Simulation summary

compound	symmetry	case	method	result	measured
Ti3HfSi4	Pm	-1% (001) biaxial strain	DFT (PBEsol)	lattice parameter along the a axis 4.985 angstrom; b 3.617 angstrom; lattice constant c 6.623 angstrom; mass density 6.040 g cm⁻³; average nearest-neighbor distance 2.477 angstrom; shortest bond length from Ti to its first coordination sphere 2.534 angstrom	-
orthorhombic calcium bromide	-	uniaxial [010] strain of +0.5%	DFT (PBEsol)	lattice parameter along the a axis 6.485 angstrom; b 6.885 angstrom; lattice constant c 4.296 angstrom; mass density 3.461 g cm⁻³; average nearest-neighbor distance 2.870 angstrom; shortest bond length from Ca to its first coordination sphere 2.870 angstrom	CaBr2 (Pnnm): a = 6.584, b = 6.871, c = 4.342 Å (diffraction, on the paper's own axes); unstrained CaBr2 (rhombic, Pnnm): density 3.38 g/cm³
Pd2Ge	P63/mmc	under 10 GPa pressure	DFT (PBEsol)	lattice parameter along the a axis 4.217 angstrom; lattice constant c 5.427 angstrom; mass density 11.34 g cm⁻³; average nearest-neighbor distance 2.528 angstrom; shortest bond length from Ge to its first coordination sphere 2.435 angstrom; longest Ge–X distance (X = first-shell neighbor) 2.787 angstrom	Pd2Ge (Fe2P type, P-62m) at ambient pressure: density 10.69 g/cm³ (X-ray density)
WRuO4	P-421m	+1% biaxial strain in the (001) plane	DFT (PBEsol)	lattice parameter along the a axis 4.806 angstrom; lattice constant c 5.610 angstrom; mass density 8.942 g cm⁻³; average nearest-neighbor distance 1.941 angstrom; shortest bond length from O to its first coordination sphere 1.896 angstrom; longest O–X distance (X = first-shell neighbor) 2.074 angstrom	-
Al3YLa2O9	Cmmm	+1.6% (001) biaxial strain	DFT (PBE)	lattice parameter along the a axis 5.441 angstrom; b 16.31 angstrom; lattice constant c 3.741 angstrom; mass density 5.920 g cm⁻³; average nearest-neighbor distance 2.053 angstrom; shortest bond length from Al to its first coordination sphere 1.871 angstrom	-
HfFe4As2	P42/mnm	-	DFT (PBE)	lattice parameter along the a axis 6.989 angstrom; lattice constant c 3.859 angstrom	-
cubic boron arsenide	F-43m	-	DFT (PBEsol)	lattice parameter along the a axis 4.778 angstrom; mass density 5.222 g cm⁻³; average nearest-neighbor distance 2.069 angstrom; shortest bond length from B to its first coordination sphere 2.069 angstrom; longest B–X distance (X = first-shell neighbor) 2.069 angstrom	a = 4.777 Å (cubic, 298 K), density 5.22 g/cm³ (zincblende, 300 K)
BaSrHf2O6	Imm2	at 20 GPa	r2SCAN meta-GGA	lattice parameter along the a axis 5.652 angstrom; b 7.950 angstrom; lattice constant c 5.708 angstrom; mass density 8.778 g cm⁻³; average nearest-neighbor distance 2.118 angstrom	-